Computed values

We ran GGA-PBE on monoclinic lithium metatitanate (space group C2/c, #15) ((001) in-plane biaxial strain of -2.4%) and found that its conduction-band effective mass is 0.99 m₀.

When VMo3Ge4Si4 (space group Imm2) (+1.2% biaxial strain in the (001) plane) is calculated with GGA-PBE, the N(E) within ~0.4 eV of E_F is 0.304 states/eV per atom, the E_strain is 4.761 meV atom⁻¹ and the mean biaxial stress (tension positive) is 4.430 GPa.

When Mg2LaTaO6 (space group R-3) (+1% biaxial strain in the (0001) plane) is calculated with optB88-vdW, the calculated band gap is 4.18 eV.

We ran GLLB-SC on tetragonal Ba2HfO4 (space group I4/mmm, #139) (pressurized to 4 GPa) and found that its calculated smallest direct gap is 6.534 eV.

We ran r²SCAN+D3(BJ) on trigonal Nb2SSe2Te (space group P3m1, #156) and found that its volumetric mass density is 6.161 g/cm^3, its average nearest-neighbour interatomic distance is 2.588 Å, its unit cell dimension a is 3.474 Å, its length of lattice vector c is 12.98 Å and its average distance from the Nb site to its 6 nearest neighbors is 2.617 Å.

When tetragonal Co9LuSi4 (space group I4/mcm, #140) is calculated with GGA-PBE, the V/N is 12.0 Å3/atom.

When monoclinic NbRe2Ta (space group C2/m, #12) is calculated with PET-OMat-S (machine-learned potential), the Hill-averaged shear modulus G_H is 111.1 GPa, the Hill-averaged Young's modulus is 292.6 GPa, the Poisson's ratio (Hill) is 0.317, the speed of sound (longitudinal, polycrystalline) is 5.042 km/s, the shear sound speed (polycrystalline) is 2.610 km/s and the Debye temperature derived from elastic moduli is 342.0 K.

We ran PBEsol+D3(BJ) on orthorhombic GeO8SiSn2 (space group Cmm2, #35) and found that its hole conductivity effective mass (directional harmonic mean) is 1.486 m₀.

When tetragonal AgCuNi4Sn2 (space group P4/mmm, #123) (+1% [100] uniaxial strain, lateral dimensions fixed) is calculated with GGA-PBE, the N(E) within ~0.2 eV of E_F is 0.643 states/eV per atom.

When trigonal MgO2Zn (space group P3m1, #156) is calculated with GGA-PBE, the low-frequency dielectric constant is 7.9.

We ran GGA-PBEsol on orthorhombic CuIInP (space group I212121, #24) ((100) in-plane biaxial strain of -1.5%) and found that its E_strain is 2.034 meV atom⁻¹ and its mean biaxial stress (tension positive) is -0.812 GPa.

When YSc2GaN4 (space group I4/mmm) is calculated with r²SCAN, the V/N is 11.9 Å3/atom.

When orthorhombic PZT 50/50 (space group Pmm2, #25) is calculated with LDA (remark: doubtful), the conduction-band effective mass is 0.95 m₀.

We ran GGA-PBEsol on orthorhombic CdO4SiZn (space group Imma, #74) and found that its unit cell dimension a is 5.835 Å, its lattice parameter b is 5.917 Å, its length of lattice vector c is 8.862 Å, its volumetric mass density is 5.859 g/cm^3 and its average nearest-neighbour interatomic distance is 1.887 Å.

We ran GGA-PBE on orthorhombic AgBr2HMg (space group Pmmm, #47) and found that its hole conductivity effective mass (directional harmonic mean) is 0.924 m₀.

When SiO2 (space group Ima2) is calculated with PBE+D3 (remark: doubtful: it relaxed to a cell whose proportions differ from the given one's by over 8%), the V/N is 16.8 Å3/atom. Measurements on SiO2 (P3221) find a volume of 12.57 Å³/atom (diffraction).

When Ga2AlN3 (space group P3m1) (+2% biaxial strain in the (0001) plane) is calculated with PET-MAD-S 1.6 (machine-learned potential), the V/N is 11.4 Å3/atom.

When CuAu-I AlAs2Ga (+2% [001] uniaxial strain, lateral dimensions fixed) is calculated with GFN1-xTB (tight binding), the E_strain is 2.399 meV atom⁻¹ and the uniaxial stress (+ tensile, − compressive) is 1.658 GPa.

We ran GGA-PBE on hcp magnesium (pressurized to 0.5 GPa) and found that its N(E) within ~0.2 eV of E_F is 0.429 states/eV per atom, its isotropically averaged Drude plasma energy is 7.763 eV, its bare in-plane plasma frequency ω_p,ab is 7.583 eV, its ω_p ∥ c is 8.110 eV, its direction-averaged resistivity scaling figure of merit (ρ_0λ) is 9.400 10⁻¹⁶ Ω m² and its basal-plane resistivity scaling figure of merit (ρ_0λ) is 9.678 10⁻¹⁶ Ω m².

We ran r²SCAN on wurtzite BP (space group P63mc) (+1% biaxial strain in the (0001) plane) (remark: doubtful) and found that its conduction-band effective mass is 0.34 m₀. In the lab, unstrained BP (zincblende, F-43m) shows an electron mass of 0.67 m_e (300 K).

We ran GW (G0W0@PBE) on rhombohedral Al2AsP (space group R3m, #160) ((0001) in-plane biaxial strain of +3.6%) and found that its calculated band gap is 1.91 eV.

When hexagonal GeHgN2 (space group P-6m2, #187) (same cell size and shape as HgSiN2) is calculated with PBE+D3(BJ) (remark: doubtful), the electronic DOS g(E_F) is 0.432 states/eV per atom.

We ran HSE06@PBE on ilmenite-type zinc metastannate and found that its calculated smallest direct gap is 3.388 eV. In experiments on ZnSnO3 (R-3), the band gap is 3.7 eV (powder, optical absorption).

We ran MACE-MPA-0 (machine-learned potential) on orthorhombic carbon dioxide (space group Ima2, #46) ((010) in-plane biaxial strain of -2%) and found that its V/N is 9.4 Å3/atom. In the lab, unstrained CO2 (Pa-3) shows a volume of 14.82 Å³/atom (150 K, diffraction).

When ScB2AlN4 (space group P-42m) is calculated with GGA-PBE, the lowest zone-center optical phonon frequency (negative if imaginary) is 250.4 cm-1, the orientationally averaged electronic relative permittivity ε_r,∞ is 6.343, the zero-frequency electronic refractive index (directional average) is 2.518 and the birefringence Δn (n_e − n_o) is 0.150.

We ran GGA-PBEsol on AlN (space group Fm-3m) (at 3 GPa) (remark: doubtful: it includes the strain energy of another functional's geometry) and found that its ΔH relative to the wurtzite (B4) phase is 64.83 meV atom⁻¹.

We ran PET-MAD-S 1.6 (machine-learned potential) on Hf3Ir (space group P63/mmc) (at 5 GPa) and found that its V/N is 18.7 Å3/atom.

We ran GGA-PBE on monoclinic Al6Ga2NP7 (space group Cm, #8) ([001], [010] shear strain component = +1.5%) and found that its E_strain is 0.563 meV atom⁻¹ and its tangential stress is 0.624 GPa.

When monoclinic MoSi6W2 (space group C2/m, #12) is calculated with GGA-PBEsol, the bulk elastic modulus is 228 GPa.

We ran PET-OMAD-S (machine-learned potential) on orthorhombic MoN6W5 (space group Imm2, #44) ((001) in-plane biaxial strain of +4.5%) and found that its E_strain is 75.95 meV atom⁻¹ and its mean biaxial stress (tension positive) is 26.49 GPa.

When trigonal Al4Ir2MoRu2 (space group P3m1, #156) is calculated with r²SCAN, the volumetric mass density is 8.658 g/cm^3, the average nearest-neighbour interatomic distance is 2.488 Å, the unit cell dimension a is 4.085 Å, the length of lattice vector c is 10.49 Å and the average distance from the Ir site to its 8 nearest neighbors is 2.538 Å.

We ran GGA-PBE on tetragonal Rh2TiW (space group P4/mmm, #123) ((001)-plane biaxial strain: +1.6%, cell clamped out of plane) and found that its N(E) within ~0.2 eV of E_F is 0.922 states/eV per atom, its mean Fermi velocity ⟨v_F⟩ is 3.639 10⁵ m/s, its E_strain is 12.30 meV atom⁻¹ and its mean biaxial stress (tension positive) is 7.897 GPa.